Q: What does r2SCAN+U give for BiFeO6Pt (P-31c, #163) (remark: without LO-TO splitting)?
A: The highest Γ-point phonon frequency is 599 1/cm.

Q: What does r²SCAN give for F2MgSSr (P4mm, #99) (remark: without LO-TO splitting)?
A: The highest Γ-point phonon frequency is 386 1/cm.

Task: estimate the r²SCAN result for Cl2Eu7F12 (P-6, #174) (remark: without LO-TO splitting).
Answer: highest Γ-point phonon frequency 370 1/cm

Task: estimate the r2SCAN+U result for BaDyFe2O5 (Pmma) (remark: without LO-TO splitting).
Answer: highest Γ-point phonon frequency 636 1/cm

Task: estimate the r²SCAN result for NS3Sm3 (Pnma, #62) (remark: without LO-TO splitting).
Answer: highest Γ-point phonon frequency 590 1/cm

Q: What does r2SCAN+rVV10 give for Sr2SiSe2S2 (P21/m) (remark: without LO-TO splitting)?
A: The highest Γ-point phonon frequency is 525 1/cm.

Q: What does r²SCAN give for La3YO6 (Ia-3) (remark: without LO-TO splitting)?
A: The highest Γ-point phonon frequency is 532 1/cm.

Q: What does r²SCAN give for KS2Sc (R-3m, #166) (remark: without LO-TO splitting)?
A: The highest Γ-point phonon frequency is 336 1/cm.

Task: estimate the r²SCAN result for DyGe2Pt2 (P4/nmm, #129) (remark: has imaginary modes; without LO-TO splitting).
Answer: highest Γ-point phonon frequency 262 1/cm

Q: What does r²SCAN give for PdF2-type magnesium difluoride (remark: without LO-TO splitting)?
A: The highest Γ-point phonon frequency is 466 1/cm.
Experimentally, MgF2 (P42/mnm) has a highest zone-centre phonon of 515 cm⁻¹ (polarized Raman scattering at room temperature).

Task: estimate the r2SCAN+U result for I6KTl2U (R3, #146) (remark: without LO-TO splitting).
Answer: highest Γ-point phonon frequency 114 1/cm

Task: estimate the r²SCAN result for BaO5Ru (R-3c, #167) (remark: without LO-TO splitting).
Answer: highest Γ-point phonon frequency 838 1/cm

Task: estimate the r²SCAN result for BCl2H4KZn (P2_1/m, #11) (remark: has imaginary modes; without LO-TO splitting).
Answer: highest Γ-point phonon frequency 2561 1/cm

Task: estimate the r2SCAN+U+rVV10 result for tungsten trichloride (P1, #1) (remark: without LO-TO splitting).
Answer: highest Γ-point phonon frequency 362 1/cm

Q: What does r²SCAN give for Ba2RhNbO6 (P63/mmc) (remark: without LO-TO splitting)?
A: The highest Γ-point phonon frequency is 811 1/cm.

Q: What does r2SCAN+rVV10 give for C6H14N4 (C2/c) (remark: without LO-TO splitting)?
A: The highest Γ-point phonon frequency is 3111 1/cm.

Task: estimate the r²SCAN result for IrLa6O12 (R-3, #148) (remark: without LO-TO splitting).
Answer: highest Γ-point phonon frequency 673 1/cm

Task: estimate the r²SCAN result for Ba5Re3O15Br (P63cm) (remark: without LO-TO splitting).
Answer: highest Γ-point phonon frequency 936 1/cm

Q: What does r²SCAN give for F5KNaNbO (P4/nmm, #129) (remark: without LO-TO splitting)?
A: The highest Γ-point phonon frequency is 979 1/cm.
In the lab, it shows a highest zone-centre phonon of 975 cm⁻¹ (ATR infrared spectroscopy).

Q: What does r²SCAN give for yttrium oxyorthogermanate (P2_1/c, #14) (remark: without LO-TO splitting)?
A: The highest Γ-point phonon frequency is 835 1/cm.

Q: What does r²SCAN give for B4Fe2Mo (Immm, #71) (remark: without LO-TO splitting)?
A: The highest Γ-point phonon frequency is 825 1/cm.

Task: estimate the r2SCAN+rVV10 result for Mg2GeI6 (P-31m) (remark: without LO-TO splitting).
Answer: highest Γ-point phonon frequency 238 1/cm

Task: estimate the r²SCAN result for Bi2(SO4)(TeO3)2 (C2/c) (remark: without LO-TO splitting).
Answer: highest Γ-point phonon frequency 1105 1/cm

Task: estimate the r²SCAN result for Ga2Hf (I4_1/amd, #141) (remark: without LO-TO splitting).
Answer: highest Γ-point phonon frequency 223 1/cm